Computed values

Q: What does rVV10 give for CrPd2Ag in No. 123 (remark: without LO-TO splitting)?
A: The top optical phonon is 209 cm⁻¹.

Task: estimate the DFT-HSE06 result for YNiCu in No. 51 (remark: without LO-TO splitting).
Answer: top optical phonon 238 cm⁻¹

Task: estimate the r²SCAN+D3(BJ) result for C2H6O6 in P21/c (remark: without LO-TO splitting).
Answer: top optical phonon 3190 cm⁻¹
Measurements on C2H6O6 (P21/c) find a highest zone-centre phonon of 3498 cm⁻¹ (295 K, polarized infrared reflectance).

Q: What does GFN1-xTB (tight binding) give for Al3Ga2P2As3 in No. 8 (remark: without LO-TO splitting)?
A: The top optical phonon is 393 cm⁻¹.

Q: What does DFT-r2SCAN give for a 2D form of B2NAs (remark: without LO-TO splitting)?
A: The top optical phonon is 1159 cm⁻¹.

Q: What does PET-MAD-S 1.6 (machine-learned potential) give for Ag4PbGeSe2Te4 in No. 8 (remark: without LO-TO splitting)?
A: The top optical phonon is 258 cm⁻¹.

Task: estimate the DFT (LDA) result for Cd2TeCl2 in P-3m1 (remark: without LO-TO splitting).
Answer: top optical phonon 228 cm⁻¹

Task: estimate the DFT-PBEsol result for Sb2AlNAs2 in No. 164 (remark: without LO-TO splitting).
Answer: top optical phonon 285 cm⁻¹

Q: What does DFT-HSE06 give for LaIr2Zn2 in I4/mmm (remark: without LO-TO splitting)?
A: The top optical phonon is 192 cm⁻¹.

Task: estimate the DFT-PBEsol result for FeIrPt6 in No. 139 (remark: without LO-TO splitting).
Answer: top optical phonon 224 cm⁻¹

Q: What does MACE-MPA-0 (machine-learned potential) give for Pb3ZnS4 in P-43m (remark: without LO-TO splitting)?
A: The top optical phonon is 231 cm⁻¹.

Q: What does HSE06+D3 give for carbon dioxide (CO2) in No. 136 (at 0.5 GPa) (remark: without LO-TO splitting)?
A: The top optical phonon is 2433 cm⁻¹.
As measured, CO2 (alpha-CO2 (cubic), Pa-3) has a highest zone-centre phonon of 2344 cm⁻¹ (film, 65 K, infrared transmission spectroscopy).

Task: estimate the PET-OMat-S (machine-learned potential) result for Cu6AlGe in No. 123 (remark: without LO-TO splitting).
Answer: top optical phonon 279 cm⁻¹

Task: estimate the MACE-MPA-0 (machine-learned potential) result for Y5Te7 in No. 12 (remark: without LO-TO splitting).
Answer: top optical phonon 164 cm⁻¹

Q: What does DFT-r2SCAN give for ScOs2Ge2 in No. 139 (remark: without LO-TO splitting)?
A: The top optical phonon is 309 cm⁻¹.

Task: estimate the rVV10 result for C6F8O4 in No. 2 (remark: without LO-TO splitting).
Answer: top optical phonon 1734 cm⁻¹